[revTPSS] B20 MnSi (P213): spin magnetic moment of Mn = 1.00 μ_B [experiment: ordered moment = 0.4 μB (cubic B20, for Mn, 0 K)]